the study of doping limits (r²SCAN+rVV10, against HSE06's band edges) predicts that monoclinic GaNdTe2 (#11) has an upper limit of the Fermi level under n-type doping, measured down from the CBM of 0.41 eV and a p-type dopability limit above the valence band edge of -0.04 eV. DFT-PBEsol gives TiNiSi-type LaPtSn (#62) a modulus of rigidity of 36 GPa and a Young's modulus of 98 GPa. DFT-r2SCAN predicts that orthorhombic AlGa3N4 (#31) has a calculated band-gap energy of 3.0 eV. Measurements on AlGa3N4 (alloy, P63mc) find a band gap of 3.95 eV (film, 106 nm, 300 K, spectroscopic ellipsometry). the study of a defect (r²SCAN, against HSE06's band edges) gives a Cl_S center in tetragonal S2Si (#122) a defect formation energy at mid-gap under the most favorable growth conditions of 1.32 eV.